Simulation summary

At the DFT (r2SCAN) level, a neutral native oxygen interstitial in YCuO₃ (space group Pnma) (40-atom supercell) (remark: doubtful) shows a highest spin moment of any atom of 0.444 Bohr magnetons. At the PBEsol+SOC level, a slab model of the (001) surface of Cr₂TeO₆ (≈9-Å-thick layer) shows a highest spin moment of any atom of 2.776 Bohr magnetons and a largest absolute orbital contribution to an atom's magnetic moment of 0.038 Bohr magnetons. According to DFT-PBEsol, the NpNi₂Ge₂ (100) surface (space group I4/mmm) (d_slab = 4.0 Å) (remark: not the ground state; doubtful) has a highest spin moment of any atom of 3.467 Bohr magnetons. According to r²SCAN+rVV10, NiGa2O4 (space group Imma) (remark: not the ground state) has a highest spin moment of any atom of 1.667 Bohr magnetons. Measurements on Cu2MnGeS4 (Pmn21) find an ordered moment of 4.3 μB (for Mn, neutron diffraction). According to DFT (r2SCAN), wurtzite-stannite Cu₂MnGeS₄ has a highest spin moment of any atom of 4.306 Bohr magnetons. According to r²SCAN+rVV10, CsCrSe₂ (space group R3̄m) has a highest spin moment of any atom of 3.160 Bohr magnetons. At the DFT (r2SCAN) level, LiPrGe (space group P6̄2m) shows a highest spin moment of any atom of 2.066 Bohr magnetons. According to r²SCAN+SOC, CsCoF₃ (space group P6₃/mmc) has a highest spin moment of any atom of 2.735 Bohr magnetons and a largest absolute orbital contribution to an atom's magnetic moment of 0.097 Bohr magnetons. According to PBEsol+SOC, arsenic at the copper position in delafossite ScCuO₂ (space group R3̄m) (on 1 of 7 sublattice sites) (remark: doubtful: differences from other cells or methods may come from unequal k-meshes, smearings or other settings) has a highest spin moment of any atom of 0.478 Bohr magnetons. At the HSE06+SOC level, the KPrTe₂ (112̄0) surface (space group R3̄m) (d_slab = 4.6 Å) shows a highest spin moment of any atom of 1.873 Bohr magnetons and a largest absolute orbital contribution to an atom's magnetic moment of 1.410 Bohr magnetons. According to OFR2, Sc₂In₁₀CN₁₁ (space group P1) has a highest spin moment of any atom of 0.439 Bohr magnetons. According to hybrid DFT (HSE06), the (11-20) surface of MnHgTe2 (space group R-3m) (3.8 Å film) has a highest spin moment of any atom of 4.590 Bohr magnetons. At the DFT-PBEsol level, Ba₆Ni₂S₃O₅ (space group C2) shows a highest spin moment of any atom of 1.259 Bohr magnetons. According to DFT (r2SCAN), Ba₂UCu₂Se₅ (space group C2/m) has a highest spin moment of any atom of 2.151 Bohr magnetons. At the DFT (r2SCAN) level, arsenic at the selenium position (site 4 of 4) in VMo₂NbSe₈ (space group P6̄m2) (on 1 of 24 sublattice sites) shows a highest spin moment of any atom of 1.135 Bohr magnetons. At the M06-SX level, a neutral vacant indium site (site 3 of 4) in In₄Al₃P₅Sb₂ (space group Cm) (42-atom supercell) shows a highest spin moment of any atom of 0.145 Bohr magnetons.